DFT results

Compound  Symmetry  System  Theory  Cell volume per atom [Å³ per atom]  experimental value
barium titanium oxide BaTiO₃  #38  -1.5% strain applied along the [001] axis  PET-OMat-S+D3(BJ) (machine-learned potential)  13  unstrained BaTiO3 (Amm2): volume 12.87 Å³/atom (diffraction)
ordered Hf₀.₅Zr₀.₅S₂  #164  -0.8% strain applied along the [1-100] axis  PBE+D3(BJ)  22  -
AsO₆PbSb  #163  (0001) in-plane biaxial strain of -1.2%  LDA  13  -
Fe2CoNiB4  Pm  +2% biaxial strain in the (010) plane  PBEsol  8  -
FeSi-type RuSi  P213  -0.75% biaxial strain in the (001) plane  LDA  13  -
ClPRb₄  #187  -  PET-MAD-S 1.6 (machine-learned potential)  36  -
niobium tungsten molybdenum sulfide NbW₂MoS₈  #25  (010) in-plane biaxial strain of +3%  PBE+D3(BJ)  19  -
Ag-Cu-Ni-Sn compound Ag₃Cu₂NiSn₂  #25  (001) in-plane biaxial strain of -1.5%  r2SCAN  16  -
HgAgO  F-43m  -  SevenNet-0 (machine-learned potential)  17  -
GeSb₂SeTe₃  #44  -  r2SCAN+SOC  32  -
O₄PSc  #82  -  PBE  22  O4PSc (I41/amd): volume 10.50 Å³/atom (diffraction)
GeMoSi₇W₃  #6  (010) in-plane biaxial strain of -3%  PBEsol  13  -
CdBrI  P3m1  -  rev-vdW-DF2  33  -
Ca₂O₆SeTe  #6  -  PBEsol  14  -
epsilon-GaSe  -  -  PBE+D3(BJ)  24  volume 24.14 Å³/atom (diffraction)
BP  #160  -  r2SCAN+rVV10  16  BP (F-43m): volume 11.68 Å³/atom (diffraction)